With PET-OMat-S (machine-learned potential), we obtain for a NiIrSi₂(010) slab (#26) (6.0 Å thick film) an E_surf of 2.57 J/m2. With PBE, we obtain for Al substituting for Si (site 4 of 4) in TaTiSi₄ (#5) (1 out of 20) a unit-cell edge length a of 3.566 Å, a unit-cell parameter b of 13.73 Å, a c lattice constant of 3.605 Å, a mean distance between the dopant and its 8 nearest neighbours of 2.640 Å and a volumetric strain based on volume per atom of 0.213 %. With PBE+D3, we obtain for a neutral As interstitial in InGa5As6 (Pmm2) (24-atom cell, from the pure elements) (remark: doubtful: it includes the strain energy of another functional's geometry) an E_f of 3.14 eV. Calculations on ZrSrO₂ (#160) with r2SCAN+rVV10 (remark: doubtful) yield a mh* (harmonic average over directions) of 1.389 m_e. With PBE+D4, we obtain for a Sb₂BiBrI₂(100) slab (#4) (8.7 Å thick film) (remark: doubtful: it includes the strain energy of another functional's geometry) an E_surf of 0.20 J/m2. With PBE0@PBE, we obtain for GeSiO₄ (#18) a calculated largest gap near EF of 5.550 eV and a calculated HOMO-LUMO energy gap ΔEHL of 5.550 eV. Calculations on a (001) surface slab of KI (about 11 Å thick, with rubidium in place of the outermost potassium) with optB88-vdW yield an electron affinity (EA) of 1.16 eV. With PBE, we obtain for a neutral Al vacancy in Al₂YLaO₆ (#155) (40-atom supercell, referenced to the pure elements) an E_f of 11.60 eV. Calculations on a SnIn(010) slab (#12) (10.1 Å thick film) with PET-OMAD-S (machine-learned potential) (remark: doubtful) yield an E_surf of 0.46 J/m2. Calculations on an ultrathin sheet of TaSe₂ (#194) (4 monolayers) with LDA yield an electron work function of 5.69 eV. When TaSe2 (P63/mmc) is measured, the work function is 5.5 eV (film, 4 layers, in-situ ultraviolet photoemission). With PBE, we obtain for a neutral native Ag interstitial in InAg₃ (#65) (+0.5% biaxial strain in the (110) plane, 32-atom supercell) a density of electronic states g(E) within roughly 0.4 eV on either side of the Fermi level of 0.280 states/eV per atom. Calculations on Ti₂N₂O (#36) with AM05 yield a volume per atom of 16.3 Å3/atom. Calculations on AgK₂SbCl₆ (#225) with revPBE+D3(BJ) yield a calculated energy gap of 1.34 eV. With r2SCAN+D3(BJ), we obtain for VMoS₄ (#187) a density of electronic states g(E) within roughly 0.4 eV on either side of the Fermi level of 0.168 states/eV per atom, a near-EF spin polarization of -56.26 % and a max. atomic spin moment ms of 1.002 μB. With PBEsol, we obtain for a neutral W vacancy in WHfO₅ (#51) (28-atom supercell, referenced to the pure elements) (remark: doubtful: it includes the strain energy of another functional's geometry) an E_f of 16.37 eV. Calculations on the (110) surface of AlN (F-43m) (6.2 Å film) with PBEsol yield an E_surf of 2.40 J/m2. Calculations on PbGe9 (Cm) with PET-MAD-S 1.6 (machine-learned potential) yield a volume per atom of 24.8 Å3/atom. With r2SCAN, we obtain for a Ge₅STe₄(010) slab (#8) (4.1 Å thick film) (remark: doubtful: it includes the strain energy of another functional's geometry) an E_surf of 0.17 J/m2. Calculations on a SnGeO₄(010) slab (#65) (16.4 Å thick film) with LDA yield an electron affinity (EA) of 6.82 eV. With HSE06@PBE, we obtain for Mg₃P₂ (#224) a calculated Eg^dir of 1.916 eV. In experiments on Mg3P2 (Ia-3), the band gap is 1.6 eV (approximate value). Calculations on As substituting for Se in WMoSeSTe2 (P3m1) (1 in 4) with rev-vdW-DF2 yield a unit-cell edge length a of 3.399 Å, a c lattice constant of 13.04 Å, a mean distance between the dopant and its 3 nearest neighbours of 2.533 Å and a volumetric strain based on volume per atom of -1.131 %. With HSEsol, we obtain for an ultrathin sheet of NbCrS₄ a calculated energy gap of 0.00 eV. With PBEsol, we obtain for a neutral O vacancy (next to 1 W) in MoWO₆ (#103) (supercell size: 32 atoms) a calculated largest gap near EF of 0.959 eV and a calculated HOMO-LUMO energy gap ΔEHL of 0.000 eV. With PBEsol, we obtain for a pyrite-type PdSb₂(001) slab (12.9 Å thick film) a calculated energy gap of 0.00 eV. Experiment gives bulk PdSb2 (Pa-3) a band gap of 0 eV (a metal, no gap). Calculations on Ga₃InP₂Sb₂ (#42) with vdW-DF2 (remark: doubtful: it includes the strain energy of another functional's geometry) yield a ΔE_mix vs. P4̄m2 Ga₂PSb and P4̄m2 In₂PSb of 10.07 meV/atom. With SevenNet-0 (machine-learned potential), we obtain for Pb4Se3S (Pm-3m) a highest Gamma-point phonon wavenumber of the calculated cell of 58.83 cm-1. With r2SCAN, we obtain for NbRuO₄ (#22) a calculated energy gap of 0.00 eV. Calculations on InCa₂N (#63) with WC yield a density of electronic states g(E) within roughly 0.4 eV on either side of the Fermi level of 0.273 states/eV per atom. Calculations on a (001) surface slab of FeS₂ (~8 Å thick) with HSEsol yield an electron affinity (EA) of 3.80 eV. Calculations on the (010) surface of Sc3In2N5 (Immm) (6.9 Å film) with PBEsol yield an average nearest-neighbour interatomic distance of 2.229 Å, a film thickness measured between the outermost atomic centers of 4.620 Å and a minimum interatomic distance of 2.151 Å. Calculations on W₆Ta (#69) with SevenNet-0 (machine-learned potential) yield a volume per atom of 16.5 Å3/atom. Calculations on the (001) surface of galena (PbS) (Fm-3m) (11.8 Å film) with PBE (remark: doubtful: it includes the strain energy of another functional's geometry) yield an E_surf of 0.15 J/m2.